Calculated properties

La12Ga3N4 (Im-3m) / r2SCAN+rVV10 / theoretical band gap: 0.00 eV
zinc tin oxide (ZnSnO3) (No. 167) / HSE06 / theoretical band gap: 3.15 eV; vs expt.: ZnSnO3 (R-3): band gap = 3.7 eV (powder, optical absorption)
Li3MnAsO6 (C2) / HSE06 / theoretical band gap: 4.38 eV
AuSO4 (No. 2) / HSE06 / theoretical band gap: 1.20 eV